DFT results

crystal; space group; case; experimental value; method; volume per atom [Å^3/atom]
karrooite (MgTi2O5); Cmcm; -1.6% biaxial strain in the (010) plane; unstrained MgTi2O5 (Cmcm): volume 11.37 Å³/atom (diffraction); PET-OMAD-S (machine-learned potential); 11